Simulation summary

Task: estimate the MACE-MPA-0 (machine-learned potential) result for Al6N2PAs3 [P3m1, #156].
Answer: elastic constant C44 32.69 GPa, Poisson's ratio (Hill average) 0.355, Vickers hardness (empirical estimate) 4.434 GPa, longitudinal speed of sound in a polycrystal 6.215 km/s, transverse speed of sound in a polycrystal 2.945 km/s and elastic Debye temperature 374.9 K

Task: estimate the PET-OMAD-S (machine-learned potential) result for GaAlAsSb [Pmc21, #26].
Answer: elastic Debye temperature 283.8 K

Task: estimate the MACE-MPA-0 (machine-learned potential) result for Hf4ZnC2S [P-6m2, #187].
Answer: bulk modulus 130 GPa

Q: What does PBEsol+DMFT give for Pt4NiAu [P4/mmm, #123]?
A: The largest lasting moment of a d shell in the paramagnet is 0.352 μB, the largest instantaneous moment of a d shell is 1.068 μB and the mass enhancement of the quasiparticles is 1.265.

Q: What does PET-OMAD-S+D3(BJ) (machine-learned potential) give for CdI2-type hafnium diselenide?
A: The mean lattice thermal conductivity at 300 K is 6.310 W/(m K), the lattice thermal conductivity across the c axis at 300 K is 8.207 W/(m K), the lattice thermal conductivity along the c axis at 300 K is 2.517 W/(m K) and the mean lattice thermal conductivity at 300 K with a single isotope of each element is 6.396 W/(m K).

Q: What does DFT (PBEsol) give for Hf4C2AsTe [P-6m2, #187]?
A: The elastic constant C33 is 317.0 GPa, the elastic constant C44 is 145.6 GPa, the Poisson's ratio (Hill average) is 0.227, the longitudinal speed of sound in a polycrystal is 5.158 km/s, the transverse speed of sound in a polycrystal is 3.066 km/s and the elastic Debye temperature is 399.1 K.

Task: estimate the DD-r2SCANH result for Ag2SrCdCl6 [R3, #146].
Answer: calculated smallest direct gap 5.264 eV

Experiment gives Fe2B (I4/mcm) a saturation moment per atom of 1.27 μB (0 K, absolute saturation).
Q: What does r2SCAN meta-GGA give for tetragonal diiron boride?
A: The net magnetic moment is 1.55 μB per atom.

Q: What does LDA+SOC give for alpha-ThSi2-type lanthanum digermanide?
A: The density of states within about 0.2 eV of the Fermi level is 0.398 states/eV per atom.

In the lab, Sn0.125Ge0.875 (alloy, diamond cubic, biaxially strained, Fd-3m) shows a highest zone-centre phonon of 295 cm⁻¹ (film, 125 K, Raman spectroscopy).
Task: estimate the DFT-LDA result for ordered Sn0.125Ge0.875 [I-42m, #121] (remark: without LO-TO splitting).
Answer: highest zone-center phonon frequency 285 cm⁻¹

Q: What does r2SCAN meta-GGA give for Ta2AlW6Ti3 [Imm2, #44]?
A: The density is 13.87 g/cm³, the mean distance to the nearest neighbour is 2.686 Å, the lattice constant a is 4.501 Å, the lattice constant b is 9.627 Å, the lattice constant c is 9.037 Å and the mean distance from Ta to its 14 nearest neighbours is 2.958 Å.

Task: estimate the rev-vdW-DF2 result for Y2Sc [Cmcm, #63].
Answer: volume 29.3 Å³ per atom

Task: estimate the DFT (PBEsol) result for Cd2Mg2SSe3 [P3m1].
Answer: volume 26.3 Å³ per atom

Measurements on unstrained MnCo2Al (Fm-3m) find a saturation moment per atom of 1.01 μB (bulk).
Task: estimate the r2SCAN meta-GGA result for MnCo2Al [Fm-3m, #225] (under biaxial strain of -0.8% in the (001) plane).
Answer: net magnetic moment 1.03 μB per atom

Task: estimate the PBE0 result for CsRbSb2F8 [C2, #5].
Answer: calculated band gap 6.38 eV

Q: What does HSEsol give for Sc8Zr2ZnIn [I4/mmm, #139]?
A: The density of states within about 0.4 eV of the Fermi level is 0.960 states/eV per atom.

Task: estimate the SevenNet-l3i5 (machine-learned potential) result for Ga4PAsSb2 [R3m] (at 1.5 GPa).
Answer: volume 25.0 Å³ per atom

Q: What does DFT (PBEsol) give for HfTiPd [P4/nmm, #129] (remark: without LO-TO splitting)?
A: The highest zone-center phonon frequency is 295 cm⁻¹.

Task: estimate the r2SCAN+SOC result for ZnWN2 [P63mc, #186].
Answer: density of states within about 0.2 eV of the Fermi level 0.022 states/eV per atom

Task: estimate the PET-MAD-S 1.6 (machine-learned potential) result for BaMgS2 [Pmmn, #59].
Answer: shear modulus (Hill average) 28.35 GPa, Young's modulus (Hill average) 71.98 GPa, Poisson's ratio (Hill average) 0.270, longitudinal speed of sound in a polycrystal 4.949 km/s, transverse speed of sound in a polycrystal 2.780 km/s and elastic Debye temperature 312.7 K

Q: What does DFT (PBEsol) give for Sc4TiNbIn6 [I4/mmm, #139] (remark: without LO-TO splitting)?
A: The highest zone-center phonon frequency is 255 cm⁻¹.

Task: estimate the HSE06 hybrid DFT result for Zr2Pt2GaAs [I-42d, #122].
Answer: calculated band gap 1.45 eV

Q: What does v2-sregTM give for ordered In0.4Al0.6N [R3m, #160]?
A: The calculated smallest direct gap is 1.083 eV.

Task: estimate the r2SCAN meta-GGA result for Hf4Nb4InGa [Cmmm, #65].
Answer: lowest optical phonon at the zone centre (negative if imaginary) 70.93 cm⁻¹

Q: What does HSE12 give for Hf2Ru6B [Fm-3m, #225]?
A: The density of states within about 0.2 eV of the Fermi level is 0.757 states/eV per atom.

Q: What does DFT (PBEsol) give for Mg2Cd3S4Se [Imm2] (+1.5% biaxial strain in the (001) plane, other dimensions held)?
A: The energy relative to the unstrained cell is 4.102 meV/atom and the mean in-plane stress, positive in tension is 1.736 GPa.

Q: What does DFT (PBEsol) give for WIr2In [P4/mmm, #123]?
A: The elastic constant C13 is 173.7 GPa, the elastic constant C33 is 372.1 GPa, the elastic constant C44 is 102.8 GPa, the Drude plasma energy (mean over directions) is 6.451 eV, the Drude plasma energy (in the basal plane) is 6.375 eV and the Drude plasma energy (along c) is 6.602 eV.

Q: What does B3LYP give for In3Al2P2As3 [R3m, #160]?
A: The bulk modulus is 61 GPa.

Q: What does rVV10 give for In3GaTe2Se2 [R3m, #160] (applied [1-100]–[11-20] shear of +0.75%) (remark: without LO-TO splitting)?
A: The highest zone-center phonon frequency is 223 cm⁻¹.

Task: estimate the SevenNet-0 (machine-learned potential) result for SrTiNb2O8 [C2/m, #12] (with the lattice vectors of SrGeNb2O8).
Answer: lowest optical phonon at the zone centre (negative if imaginary) 56.90 cm⁻¹

Task: estimate the HSE06 hybrid DFT result for YAuAgIn [F-43m, #216].
Answer: density of states within about 0.2 eV of the Fermi level 0.296 states/eV per atom and mean Fermi velocity 8.790 10⁵ m/s

Q: What does HISS give for IrAgCu2 [P4/mmm] (at 5 GPa)?
A: The lowest optical phonon at the zone centre (negative if imaginary) is 89.82 cm⁻¹.